Crystal, Space group, Case, Method, Remark, Result, measured
bcc iron, -, -, PET-OMat-S (machine-learned potential), -, bulk modulus B 123 GPa, "bulk modulus = 164 GPa (alpha (bcc), powder, 298 K, X-ray diffraction in diamond anvil cell)"
(010) ZnCd₂STe₂ surface, Cm, 8.8 Å slab, GGA-PBE, -, surface energy 0.22 J m⁻², -
HgPb₃SeTe₃, Amm2, "neutral Pb-on-Se antisite defect (Pb_{Se}), supercell of 32 atoms", r2SCAN meta-GGA, -, calculated highest occupied to lowest unoccupied eigenvalue gap 0.000 eV, -
(112̄0) AlIn₂P₂As surface, P3m1, 6.2 Å slab, GGA-PBE, -, ionisation energy 5.32 eV, -
Sn₂RbAsBr₂, P6̄m2, "Te atom occupying a Br lattice site (Te_{Br}), 1 out of 8", r2SCAN+rVV10, doubtful, substitution energy 1.45 eV, -
Sn₃Si₅, P3m1, "P atom occupying a Si lattice site (P_{Si}) (site 4 of 5), 1 out of 20", GGA-PBE, doubtful, "near-Fermi-level density of states (DOS, window half-width ≈ 0.4 eV) 0.226 states/eV per atom", -
orthorhombic tridymite (SiO2), C2221, -, GGA-PBEsol, -, lattice constant a 4.982 Å; length of lattice vector b 8.839 Å; unit cell dimension c 8.312 Å; ρ 2.181 g/cc; avg. NN distance rNN 1.615 Å; smallest interatomic separation 1.610 Å, "a = 5.034, b = 8.755, c = 8.212 Å (diffraction, on the paper's own axes), density = 2.26 g/cm³ (α-tridymite, natural mineral)"
(100) TaTiGe₂Si₂ surface, C2, 6.5 Å slab, PET-OMAD-S (machine-learned potential), -, surface energy 1.90 J m⁻², -
NbIr₂BiS₈, -, "neutral missing Ir atom (v_{Ir}) (site 2 of 2) in a sheet, supercell of 36 atoms", r2SCAN meta-GGA, -, calculated highest occupied to lowest unoccupied eigenvalue gap 0.175 eV, -
Ga₂TeSe, P3m1, "2D form, 1 ML", DFT-LDA, doubtful, ionisation energy 5.68 eV, -
Ni3Ir, Pm-3m, -, GGA-PBE, -, polycrystalline transverse sound velocity 2.870 km s⁻¹; Debye characteristic temperature from elastic data 419.4 K, -
(001) MnP-type nickel germanide surface, -, 5.7 Å slab, optB88-vdW, -, calculated VBM–CBM gap 0.00 eV, -
Zr₃HfO₈, Pmm2, -, PBE0, -, calculated max. energy gap near EF 6.546 eV; calculated highest occupied to lowest unoccupied eigenvalue gap 6.546 eV, -
(100) Li₂KPS₄ surface, I4̄2m, 6.5 Å slab, GGA-PBE, -, ionisation energy 5.63 eV, -
gadolinium vanadate (GdVO₄), I4₁/amd, -, CHGNet 0.3.0 (machine-learned potential), -, volume per atom 14.2 Å^3/atom, "volume = 13.86 Å³/atom (293 K, diffraction)"
(112̄0) SnNi₂Sc₂Te surface, R3m, 4.3 Å slab, GGA-PBEsol, -, ionisation energy 3.82 eV, -